Simulation summary

crystal; symmetry; case; expt.; method; atomic volume [Å³ per atom]
ZnPt6Sc; P4/mmm; -; -; DFT-HSE06; 15
IrTi2B2; P4/mbm; -; -; DFT-PBEsol; 11
SrSiN2; Cmce; -; SrSiN2 (P21/c): volume 13.81 Å³/atom (diffraction); DFT-PBEsol; 14
CdFeCs2C6N6; Fm-3m; at 4 GPa; -; DFT-HSE06; 18
H2HgNCl; Pmma; +0.5% uniaxial strain along [010]; -; DFT (LDA); 14
MoWV4; F-43m; -; -; DFT-r2SCAN; 14
NbFeO4; F222; -; NbFeO4 (P2/c): volume 10.82 Å³/atom (diffraction); DFT-r2SCAN; 12
ZrTi3P2Se4; Pm; -; -; r2SCAN+D3(BJ); 20
Hg5Se4Te; R3m; -; -; DFT-r2SCAN; 31
WTi; Cmmm; -; -; EAM (force field); 17
ZrSe3; P21/m; -1% uniaxial strain along [010]; unstrained ZrSe3 (P21/m): volume 23.89 Å³/atom (diffraction); GFN1-xTB (tight binding); 22
Pd4InGaAl4; C2/m; -; -; optPBE-vdW; 17
PdK2Se2; Immm; -; -; DFT (LDA); 25
ZrMg2N2; P-3m1; -3% uniaxial strain along [0001]; -; DFT-HSE06; 13
CuTi2Ge; P4/mmm; +0.5% biaxial strain in the (001) plane; -; DFT-r2SCAN; 15
Hg2SnGeP4; I-4; -; -; DFT (LDA); 23
PbS2; Pnnm; -; -; SG4; 27
Sr4BaZn; P4/mmm; -; -; r2SCAN+SOC; 48
Cd3Be2STe4; Imm2; -; -; HSE12s; 27
PdTiZr; Cmcm; -; -; PET-OMat-S (machine-learned potential); 18
Zn2Pd3Mg3; Immm; -; -; PET-MAD-S 1.6 (machine-learned potential); 15
Ag3O; P-31m; -; volume 15.16 Å³/atom (diffraction); optB88-vdW; 16
Y6AsPSe4; C2/m; -; -; PET-OMAD-S (machine-learned potential); 23
Hg2SnSiAs4; I-4; -; -; DFT-PBEsol; 26